Computed values

In experiments on Cs3Sb2Cl9 (P321), the volume is 33.68 Å³/atom (diffraction). We ran r²SCAN+rVV10 on α-cesium antimony chloride (P$\bar{3}$m1, #164) and found that its average volume per atom is 32 Å^3/atom.